At the PBEsol level, a hexagonal molybdenum phosphide(11-20) slab (11.2 Å thick) shows an E_surf of 2.71 J/m2. At the PBE level, a Ti2CN(10-10) slab (R-3m, No. 166) (5.2 Å thick) (remark: doubtful: it includes the strain energy of another functional's geometry) shows an E_surf of 3.62 J/m2. At the rev-vdW-DF2 level, an ultrathin sheet of chromium antimony trisulfide (P3m1, No. 156) (1 ML) shows an average distance from each atom to its closest neighbor of 2.411 Å, a distance between the outermost atomic planes of 6.278 Å and a cell length a of 3.764 Å. According to r2SCAN, rock salt zirconium nitride (Fm-3m, No. 225) has a B0 of 264 GPa. When it is measured, the bulk modulus is 216 GPa (single crystal, from measured single-crystal elastic constants).